Simulation summary

With HSE, we obtain for CSi3 (P3m1) a density of states within about 0.4 eV of the Fermi level of 0.111 states/eV per atom.

Calculations on Ta2Pt3 (I4/mmm) with r²SCAN yield a lowest optical phonon at the zone centre (negative if imaginary) of 40.65 cm⁻¹.

Calculations on ordered In0.5Ga0.5S0.75Se0.25 (R3m) with r2SCAN+D3(BJ) yield a formation energy of -0.74 eV per atom.

With r2SCAN+D4, we obtain for ordered In0.5Ga0.25Al0.25Sb (Amm2) (remark: doubtful: it includes the strain energy of another functional's geometry) a formation energy of -0.21 eV per atom.

With GGA-PBEsol, we obtain for gray tin (Sn) (remark: without LO-TO splitting) a highest zone-center phonon of 183 cm⁻¹. Experimentally, Sn (alpha (diamond cubic), Fd-3m) has a highest zone-centre phonon of 196.7 cm⁻¹ (film, 300 K, Raman mapping).

Calculations on Ba4PI5 (C2/m) with HSE yield a calculated band gap of 2.46 eV.

Calculations on AuNaF2 (P21/m) with r²SCAN yield a calculated band gap of 0.00 eV.

With LDA, we obtain for InGaZnO4 (R3m) (-2% uniaxial strain along [0001]) a calculated smallest direct gap of 1.296 eV. Experiment gives unstrained InGaZnO4 (R-3m) a band gap of 3.27 eV (powder, optical gap).

Calculations on TiScB4 (P6/mmm) (superlattice with a 1 + 1 repeat) with HSE yield a calculated band gap of 0.00 eV.

With MACE-MPA-0 (machine-learned potential), we obtain for EuIn2O4I (P4/mmm) a formation energy of -1.70 eV per atom.

Calculations on C15 Cr2Nb (Fd-3m) with HSE (remark: without LO-TO splitting) yield a highest zone-center phonon of 417 cm⁻¹.

Calculations on B19 IrMo (Pmma) ((001)-plane biaxial strain: +1%) with LDA yield a density of states within about 0.2 eV of the Fermi level of 0.674 states/eV per atom and a mean Fermi velocity of 5.749 10⁵ m/s.